When the (010) surface of Ti3Se4 (C2/m) (5.2 Å film) is calculated with HSE06 (remark: doubtful), the computed bandgap is 0.2 eV. Experiment gives bulk Ti3Se4 (C2/m) a band gap of 0 eV (metallic, no gap).

When a (101) slab of tetragonal Ti2Ni2Al (P4/mbm) (9.6 Å film) is calculated with HSEsol, the computed bandgap is 0.0 eV.

We ran HSE06+D3(BJ) on monoclinic HfSe2 (C2/m) and found that its computed bandgap is 0.8 eV. As measured, HfSe2 (P-3m1) has a band gap of 1.1 eV.

When a (010) slab of monoclinic LuBiO4 (C2/c) (5.5 Å film) is calculated with HSE06, the computed bandgap is 2.8 eV.

When a (110) slab of tetragonal YHf4Co5 (P4/mmm) (8.9 Å film) is calculated with HSE06, the computed bandgap is 0.0 eV.

We ran HSE06 on a (100) slab of tetragonal Pd5Au2Te (I4/mmm) (4.1 Å film) and found that its computed bandgap is 0.0 eV.

When the (010) surface of BaAg2HfSe4 (I222) (11.4 Å film) is calculated with r2SCAN, the computed bandgap is 1.7 eV.

When a sheet of monoclinic Sn2O3 (C2/m) (2 layers) is calculated with HSE06+D3(BJ), the computed bandgap is 2.5 eV.